Computed values

rhombohedral Rb₂Ba₃Au₁₈ (#166) was studied in r2SCAN+rVV10, where its shear modulus equals 20 GPa and its Young's modulus equals 53 GPa.

rhombohedral C60 polymer (carbon) was studied in r2SCAN+rVV10, where its shear modulus equals 41 GPa and its Young's modulus equals 98 GPa. As measured, C (Fd-3m) has a shear modulus of 535.1 GPa (single crystal, 0 K). As measured, C (diamond, Fd-3m) has a Young's modulus of 1141 GPa.

orthorhombic Lu₂YScC₃ (#17) was studied in r2SCAN+rVV10, where its shear modulus equals 46 GPa and its Young's modulus equals 118 GPa.

trigonal TiPtB (#164) was studied in DFT-r2SCAN, where its shear modulus equals 111 GPa and its Young's modulus equals 284 GPa.

Within r2SCAN+rVV10, hexagonal Sr₂CuZn (#194) is found to have a shear modulus of 9 GPa and a Young's modulus of 25 GPa.

trigonal Cs₄Mo₄(TeO₄)(SO₄)₇ (#143) was studied in r2SCAN+U, where its shear modulus equals 18 GPa and its Young's modulus equals 43 GPa.

Within DFT-r2SCAN, trigonal BaThZn₂Si₂ (#164) is found to have a shear modulus of 53 GPa and a Young's modulus of 128 GPa.

Within DFT-r2SCAN, monoclinic Zr₁₃N₁₅ (#12) is found to have a shear modulus of 135 GPa and a Young's modulus of 340 GPa.

Within r2SCAN+U+rVV10, monoclinic LiCuO₂ (#11) is found to have a shear modulus of 48 GPa and a Young's modulus of 120 GPa.

Within r2SCAN+rVV10, K2YBiTe4 (P2/m) is found to have a shear modulus of 19 GPa and a Young's modulus of 47 GPa.

triclinic Na₂CaP₂O₇ (disodium calcium diphosphate) (#2) was studied in DFT-r2SCAN, where its shear modulus equals 28 GPa and its Young's modulus equals 70 GPa.

orthorhombic AcTaO₄ (#62) was studied in r2SCAN+rVV10, where its shear modulus equals 63 GPa and its Young's modulus equals 160 GPa.

trigonal Ni₂PtAl₂Si (#164) was studied in DFT-r2SCAN, where its shear modulus equals 36 GPa and its Young's modulus equals 101 GPa.

Within r2SCAN+rVV10, monoclinic PdS₂ (palladium disulfide) (#15) is found to have a shear modulus of 40 GPa and a Young's modulus of 99 GPa.

Within DFT-r2SCAN, rhombohedral Pt₁₄PTe₁₃ (#146) is found to have a shear modulus of 22 GPa and a Young's modulus of 57 GPa.

trigonal CaMg₃Pt₂Ga₂ (#156) was studied in DFT-PBEsol, where its shear modulus equals 38 GPa and its Young's modulus equals 95 GPa.

tetragonal NaSrTeF (#129) was studied in r2SCAN+rVV10, where its shear modulus equals 22 GPa and its Young's modulus equals 55 GPa.

Within DFT-r2SCAN, Zn8Ge3SiO16 (P2) is found to have a shear modulus of 81 GPa and a Young's modulus of 212 GPa.

ScMn5Ga7 (Imm2) was studied in DFT-r2SCAN, where its shear modulus equals 48 GPa and its Young's modulus equals 119 GPa.

monoclinic ordered Na₀.₅Li₁.₅CdIn₂S₅ (#4) was studied in r2SCAN+rVV10, where its shear modulus equals 15 GPa and its Young's modulus equals 40 GPa.

beta-calcium tetraborate was studied in DFT-r2SCAN, where its shear modulus equals 124 GPa and its Young's modulus equals 289 GPa.

dreyerite (bismuth vanadium tetraoxide) was studied in DFT-r2SCAN, where its shear modulus equals 38 GPa and its Young's modulus equals 103 GPa.

trigonal Ac₂O₃ (actinium sesquioxide) (#164) was studied in DFT-r2SCAN, where its shear modulus equals 40 GPa and its Young's modulus equals 107 GPa.

orthorhombic WFeAl₂Si₂ (#51) was studied in DFT-r2SCAN, where its shear modulus equals 133 GPa and its Young's modulus equals 322 GPa.